| crystal | space group | case | method | remark | result | experimental value |
|---|---|---|---|---|---|---|
| Ti2MoCN2 | I4mm | - | PBEsol | - | calculated E$_{gap}$ 0.00 eV | - |
| double perovskite AgAsBr$_{6}$Cs$_{2}$ | - | - | r2SCAN | - | G$_{VRH}$ 11.97 GPa; modulus of elasticity (Hill average) 31.36 GPa; C11 45.29 GPa; C12 18.47 GPa; C44 11.10 GPa | - |
| wurtzite GaN | - | -2% uniaxial strain parallel to [0001] | PBEsol | - | length of lattice vector a 3.195 angstrom; c 5.080 angstrom; mass density 6.194 g/cc; average nearest-neighbor distance ⟨d$_{NN}$⟩ 1.935 angstrom; smallest first-neighbour distance of gallium 1.935 angstrom; longest Ga bond length in the first coordination shell 1.941 angstrom | unstrained GaN (hexagonal, P63mc): a = 3.19, c = 5.18 Å; unstrained GaN (wurtzite, P63mc): density 6.1 g/cm³ (300 K) |
| rutile GeO2 | P42/mnm | +0.5% biaxial strain in the (001) plane | PBEsol | - | G$_{VRH}$ 129.2 GPa; modulus of elasticity (Hill average) 323.8 GPa; C11 276.1 GPa; C12 157.7 GPa; C13 161.6 GPa | unstrained GeO2 (P42/mnm): C13 187.4 GPa (single crystal, ultrasonics); unstrained GeO2 (rutile structure, P42/mnm): shear modulus 150.8 GPa (298 K, isotropic average), C11 337.2 GPa (298 K), C12 188.2 GPa (298 K); unstrained GeO2 (tetragonal, P42/mnm): Young's modulus 378 GPa |
| beta-Sn | - | - | PBE | - | volume per atom 28.2 Å³ per atom | volume 27.05 Å³/atom (diffraction) |
| tetragonal PtS | - | -2.25% uniaxial strain parallel to [001] | LDA | doubtful | orientationally averaged effective hole mass (harmonic average) 0.343 mₑ | - |
| hexagonal B$_{2}$Ti | - | - | r2SCAN | - | electronic density of states near the Fermi level (within about 0.4 eV) 0.123 states/eV per atom | - |
| AuCu3-type LaPd$_{3}$ | - | - | rev-vdW-DF2 | without LO-TO splitting | ω$_{max}$(Γ) 157 cm-1 | - |
| diamond-cubic Ge | Fd-3m | - | GFN1-xTB (tight binding) | - | electronic density of states near the Fermi level (within about 0.4 eV) 0.061 states/eV per atom; G$_{VRH}$ 32.62 GPa; modulus of elasticity (Hill average) 84.61 GPa; C11 103.8 GPa; C12 52.28 GPa; C44 38.22 GPa | shear modulus 52 GPa (300 K), Young's modulus 130 GPa, C11 126 GPa (diamond structure, 298 K), C12 48.23 GPa (single crystal, 298 K), C44 68.3 GPa (single crystal, 300 K) |
| B1 CsH | - | - | r2SCAN+D3(BJ) | - | CBM effective mass 0.46 mₑ | - |
| B3 OZn | - | (001) biaxial strain, ε = +2.25% | GW (G0W0 from PBE) | - | calculated E$_{gap}$ 1.68 eV | unstrained OZn (zinc blende, F-43m): band gap 3.27 eV |
| AuHf$_{2}$ | I4/mmm | - | PBEsol | - | electronic density of states near the Fermi level (within about 0.2 eV) 0.360 states/eV per atom; Fermi velocity averaged over the Fermi surface 4.949 10⁵ m/s; ħω_p (directional average) 3.745 eV; ab-plane unscreened plasma frequency 3.844 eV; intraband plasma energy for polarisation parallel to the c axis 3.541 eV; mean ρ$_{0}$ × λ over crystal directions 19.83 10⁻¹⁶ Ω m² | - |
| CdPdF6 | R-3 | on the lattice of CdSnF6 | GLLB-SC | - | calculated direct gap E$_{g}$,dir 3.157 eV | - |
| ordered SrSe$_{0.75}$S$_{0.25}$ | Pm-3m | - | PBEsol | - | formation enthalpy -2.09 eV per atom | - |
| LaAlGe | I41md | +1.2% biaxial strain in the (001) plane | r2SCAN | - | volume per atom 24.0 Å³ per atom | unstrained LaAlGe (I41md): volume 23.23 Å³/atom (diffraction) |
| CdPbSe$_{2}$ | P-4m2 | - | LDA | - | orientationally averaged effective hole mass (harmonic average) 0.661 mₑ | - |
| CInMg$_{3}$ | Pm-3m | - | r2SCAN | - | formation enthalpy 0.07 eV per atom | - |
| O3-NaRhO2 | R-3m | - | PBEsol | - | length of lattice vector a 3.121 angstrom; c 15.23 angstrom; mass density 6.125 g/cc; average nearest-neighbor distance ⟨d$_{NN}$⟩ 2.137 angstrom | a = 3.097, c = 15.527 Å (diffraction) |
| Ga$_{2}$LuNi$_{2}$ | I4/mmm | cell parameters taken from LuNi$_{2}$Si$_{2}$ | r2SCAN | - | average nearest-neighbor distance ⟨d$_{NN}$⟩ 2.419 angstrom; average nearest-neighbor distance at the 5-coordinate Ga site 2.292 angstrom | - |
| MgZnO2 | R3m | +1.5% biaxial strain in the (0001) plane | rigid-ion Morse (force field) | without LO-TO splitting | ω$_{max}$(Γ) 635 cm-1 | - |
| HgS$_{3}$Zn$_{2}$ | P3m1 | - | AM05 | - | formation enthalpy -0.49 eV per atom | - |
| rock-salt ILi | - | at 2 GPa | PBE0@PBE | - | calculated E$_{gap}$ 6.03 eV | ILi (Fm-3m) at ambient pressure: band gap 6.0 eV |
| AlB2-type B$_{2}$Y | P6/mmm | - | PET-MAD-S 1.6 (machine-learned potential) | without LO-TO splitting | ω$_{max}$(Γ) 583 cm-1 | - |
| hexagonal B$_{2}$Ta | - | at 2 GPa | PBEsol | - | volume per atom 9.0 Å³ per atom | B2Ta (P6/mmm) at ambient pressure: volume 8.90 Å³/atom (diffraction) |
| β-tin Si | I41/amd | - | PET-OMAD-S (machine-learned potential) | - | volume per atom 15.0 Å³ per atom | Si (Fd-3m): volume 20.02 Å³/atom (298 K, diffraction) |
| MgPbS$_{2}$ | P4/mmm | - | PBEsol | - | volume per atom 22.2 Å³ per atom | - |
| BaSi2 | R-3m | - | PET-OMAD-S (machine-learned potential) | - | formation enthalpy -0.29 eV per atom | BaSi2 (Pnma): formation enthalpy -36.6 kcal/mol (298 K) |
| AlBN$_{2}$ | R3m | (0001) biaxial strain, ε = -1.5% | PET-OMat-S (machine-learned potential) | - | volume per atom 8.1 Å³ per atom | - |
| zinc-blende GaAs | F-43m | - | PBE | - | volume per atom 24.0 Å³ per atom | volume 22.59 Å³/atom (diffraction) |
| CaF2-type Ga$_{2}$Pt | - | cell parameters taken from AuGa$_{2}$ | LDA | - | electronic density of states near the Fermi level (within about 0.2 eV) 0.453 states/eV per atom; Fermi velocity averaged over the Fermi surface 9.006 10⁵ m/s | - |
| ordered In$_{0.5}$Ga$_{0.5}$N | R3m | - | GW (G0W0 from PBE) | - | calculated E$_{gap}$ 0.83 eV | In0.5Ga0.5N (alloy, wurtzite, P63mc): band gap 1.75 eV (film, 295 K, optical absorption) |
| NbPt | P6$_{3}$/mmc | - | PW91 | - | calculated E$_{gap}$ 0.00 eV | NbPt (phase not stated): band gap 0 eV (a metal, no gap) |